* monoclinic ordered Mg0.5Zn0.5S0.5Te0.25Se0.25 in #6: r2SCAN formation energy -1.1 eV per atom
* Ca2Ti2O5 in P4/mmm: HSE06 formation energy -3.0 eV per atom
* orthorhombic Fe4Ge4Hf2Nb in #71, in the ferromagnetic phase: BEEF-vdW (remark: doubtful: it includes the strain energy of another functional's geometry) formation energy -0.3 eV per atom
* tetragonal Ge2NSc2Y2 in #139: r2SCAN formation energy -1.4 eV per atom
* In2BiO5 in C2/c: PBEsol formation energy -1.4 eV per atom
* tetragonal Ag2InSc3 in #123: revTPSS (remark: doubtful: it includes the strain energy of another functional's geometry) formation energy -0.3 eV per atom
* C8H9N3O2S2 in P-1: r2SCAN+D3(BJ) formation energy -0.2 eV per atom
* monoclinic C14H18Ag2Cl4P2 in #12: rVV10 formation energy -0.2 eV per atom
* tetragonal CdGeTe2 in #123: PET-OMAD-S (machine-learned potential) formation energy -0.2 eV per atom
* orthorhombic Co2Cu3NiRu in #38: r2SCAN (remark: doubtful) formation energy 0.1 eV per atom
* trigonal BaILaO6 in #149: SevenNet-0 (machine-learned potential) formation energy -2.0 eV per atom
* Y3Cd4Al2 in C2/m: PET-OMat-S (machine-learned potential) formation energy -0.4 eV per atom
* PuCo2 in Fd-3m: optB86b-vdW (remark: doubtful: it includes the strain energy of another functional's geometry) formation energy 0.0 eV per atom
* tetragonal AgCu2Se4Sn in #121: SevenNet-l3i5 (machine-learned potential) formation energy -0.3 eV per atom
* orthorhombic CoNbSi4Ti2 in #47: r2SCAN formation energy -0.3 eV per atom
* orthorhombic ordered Ba3Hf0.5Zr1.5O7 in #38: MACE-MPA-0+D3(BJ) (machine-learned potential) formation energy -3.4 eV per atom
* cubic BaNiO6SrV in #216: r2SCAN formation energy -2.4 eV per atom
* tetragonal AlY2Zn in #123: MS1 formation energy -0.4 eV per atom
* GaAl5SbAs5 in Pmm2: PBEsol formation energy -0.4 eV per atom
* monoclinic Cu2Se3Si in #8, Cm ordering, 50% unlike pairs: PET-OMAD-S (machine-learned potential) formation energy -0.2 eV per atom
* tetragonal Au4Cu4Ru in #139: HSE06 formation energy 0.1 eV per atom
* orthorhombic CN2V3W in #44: PET-OMAD-S (machine-learned potential) formation energy -0.8 eV per atom
* Hf4C3S in Cmmm: rSCAN (remark: doubtful: it includes the strain energy of another functional's geometry) formation energy -1.3 eV per atom
* rhombohedral platinum(IV) selenide in #166: r2SCAN+D3(BJ) formation energy -0.4 eV per atom
* LiIn2GaI4 in P2/m: GAM formation energy -0.7 eV per atom
* rhombohedral ordered Mg0.5Zn0.5S0.5Se0.5 in #160: vdW-DF2 (remark: doubtful: it includes the strain energy of another functional's geometry) formation energy -1.2 eV per atom
* trigonal AlH6KRu in #149: PBEsol formation energy -0.3 eV per atom
* rhombohedral Ga3HfPd4 in #166: r2SCAN formation energy -0.6 eV per atom
* monoclinic molybdenum(IV) selenide in #11: PET-OMat-S (machine-learned potential) (remark: doubtful: it includes the strain energy of another functional's geometry) formation energy -0.6 eV per atom [lab value: MoSe2 (P63/mmc): formation enthalpy -234.2 kJ/mol (powder, 298.15 K, fluorine-combustion calorimetry)]
* triclinic C10H10Au2Cl2N2S2 in #2: r2SCAN+rVV10 formation energy -0.1 eV per atom
* tetragonal Au2BaO2 in #141: LDA (remark: doubtful: it includes the strain energy of another functional's geometry) formation energy -1.2 eV per atom
* monoclinic Ba2GeS3 in #15: r2SCAN formation energy -1.6 eV per atom